First-principles data

We ran PBE0 on Al3PAs2 in #156 (under +1.2% of biaxial strain in the (0001) plane ({111} on the underlying cubic axes)) and found that its calculated maximum gap around the Fermi energy is 2.811 eV and its calculated energy separation between the highest filled and lowest empty states is 2.811 eV. When thortveitite-type Mg2As2O7(110) surface (5.1 Å film) is calculated with HSE06@PBE, the EA is 3.69 eV. We ran PET-OMat-S+D3(BJ) (machine-learned potential) on a neutral vacancy on the nitrogen sublattice (site 3 of 4) in Al2GaInN4 in #6 (32-atom cell, from the pure elements) and found that its defect formation enthalpy ΔHf is 3.23 eV. We ran PW91 on the (0001) surface of 4H diamond (C) in P63/mmc (8.3 Å film, hydrogen-capped) and found that its EA is 0.99 eV. We ran DFT (PBEsol) on Cl substituting for S (site 5 of 5) in Zr3TiS5Se3 in P3m1 (6.67% Cl) (remark: doubtful) and found that its net spin magnetization integrated over the cell is 0.958 μ_B and its largest on-site spin moment is 0.308 μ_B. We ran DFT (PBEsol) on L21 SnFeRu2 and found that its atomic volume is 14.5 Å^3/atom. When it is measured, the volume is 14.91 Å³/atom (diffraction). When TiZrCa2O6 in #87 is calculated with DFT (PBE), the ΔHf is -3.29 eV/atom. We ran DFT (PBEsol) on Ni6Pt in #12 and found that its magnetization M is 0.58 Bohr magnetons per atom. We ran rev-vdW-DF2 on a sheet of GeSb2S2Te2 in R3m (2 layers) and found that its mean distance to the closest neighbouring atom is 2.805 Å, its vertical height h between the lowest and highest atoms is 23.82 Å and its mean spacing of neighbouring layers is 13.28 Å. We ran DFT (PBEsol) on CsCl-type CsBr(110) surface in #221 (6.0 Å film) and found that its ionization potential (IP) is 5.30 eV. Measurements on CsBr (Pm-3m) find an ionisation energy of 7.29 eV (photoelectric threshold). We ran DFT (PBEsol) on Sn6CuAu5(10-10) surface in #164 (11.2 Å film) and found that its workfunction is 4.39 eV. We ran DFT (PBE) on Bi3Ga4Sb in #107 and found that its ΔHf is 0.04 eV/atom. We ran DFT (PBE) on In2NP(11-20) surface in #156 (9.7 Å film) and found that its ionization potential (IP) is 5.06 eV. We ran DFT (PBEsol) on a neutral niobium antisite on the molybdenum site (site 1 of 3) in Mo3NbCN3 in #156 (32-atom cell) and found that its mean outward relaxation of the nearest neighbours around the defect is 0.021 Å and its largest displacement of a host atom is 0.056 Å. We ran DFT (r2SCAN) on Cr2WNbN2(100) surface in #129 (9.0 Å film) (remark: doubtful) and found that its workfunction is 4.21 eV. We ran hybrid DFT (HSE06) on a sheet of TiSTe (remark: doubtful) and found that its EA is 4.72 eV. When the (001) surface of α-cristobalite-like CO2 in P41212 (12.7 Å film) is calculated with BLYP, the ionization potential (IP) is 9.10 eV. When Cs2CaHgF6 in Fm-3m is calculated with WC, the atomic volume is 18.7 Å^3/atom. When B1 BaSe(001) surface (10.0 Å film) is calculated with DFT (r2SCAN), the calculated Eg (direct) is 2.404 eV. Measurements on bulk BaSe (NaCl type, Fm-3m) find a smallest direct gap of 3.66 eV (single crystal, 2 K, direct gap at X point). We ran DFT (r2SCAN) on a neutral H interstitial in fluorite-type LuH2 in Fm-3m (24-atom cell, H-rich) and found that its defect formation enthalpy ΔHf is -0.24 eV. When PdF2-type MgF2 is calculated with PET-OMAD-S (machine-learned potential), the atomic volume is 10.1 Å^3/atom. When MgF2 (P42/mnm) is measured, the volume is 10.88 Å³/atom (diffraction). When ZnNaH3 in #221 is calculated with DFT (r2SCAN), the near-Fermi-level density of states (DOS, window half-width ≈ 0.4 eV) is 0.049 states/eV per atom. We ran optB88-vdW on a neutral vacancy on the tellurium sublattice (next to 3 Ta) in MoTaTe4 in #187 (24-atom cell) (remark: doubtful) and found that its near-Fermi-level density of states (DOS, window half-width ≈ 0.4 eV) is 0.365 states/eV per atom. We ran DFT (PBEsol) on ordered PbS0.5Te0.5(010) surface in #12 (4.4 Å film) and found that its E_surf is 0.23 J m⁻². When a neutral P interstitial in NaSnP in P63mc (24-atom cell) is calculated with PBE+D3 (remark: doubtful: the moment doesn't fit the electron count, so bands are partly filled on this k-mesh), the net spin magnetization integrated over the cell is 0.660 μ_B and the largest on-site spin moment is 0.246 μ_B. We ran DFT (PBEsol) on the neutral boron interstitial in WC-type TaAs (36-atom cell) and found that its near-Fermi-level density of states (DOS, window half-width ≈ 0.4 eV) is 0.242 states/eV per atom. We ran DFT (PBE) on Ag substituting for Hg in HgMnO3 in Pm-3m (12.5% Ag) (remark: doubtful) and found that its near-Fermi-level density of states (DOS, window half-width ≈ 0.4 eV) is 0.392 states/eV per atom and its spin polarization near the Fermi level is 61.67 %. We ran DFT (PBE) on ordered Ge0.5Si0.5O2(100) surface in #65 (15.3 Å film) and found that its ionization potential (IP) is 7.93 eV. When a neutral germanium antisite on the silicon site (6-fold site) in ordered Ge1.5Si1.5N4 in #166 (28-atom cell, from the pure elements) is calculated with DFT (PBEsol), the defect formation enthalpy ΔHf is 2.55 eV. We ran r²SCAN+D3(BJ) on a two-dimensional (2D) nanosheet of ReMoS4 in #9 (2 layers) and found that its cleaving energy is 0.49 J m⁻². When GeSi2C2Sn in #8 is calculated with DFT (PBEsol), the atomic volume is 15.1 Å^3/atom. We ran DFT (PBE) on chalcopyrite GaAgS2(110) surface in #122 (6.1 Å film) and found that its calculated band-gap energy is 1.95 eV. In the lab, bulk GaAgS2 (chalcopyrite, I-42d) shows a band gap of 2.73 eV (300 K).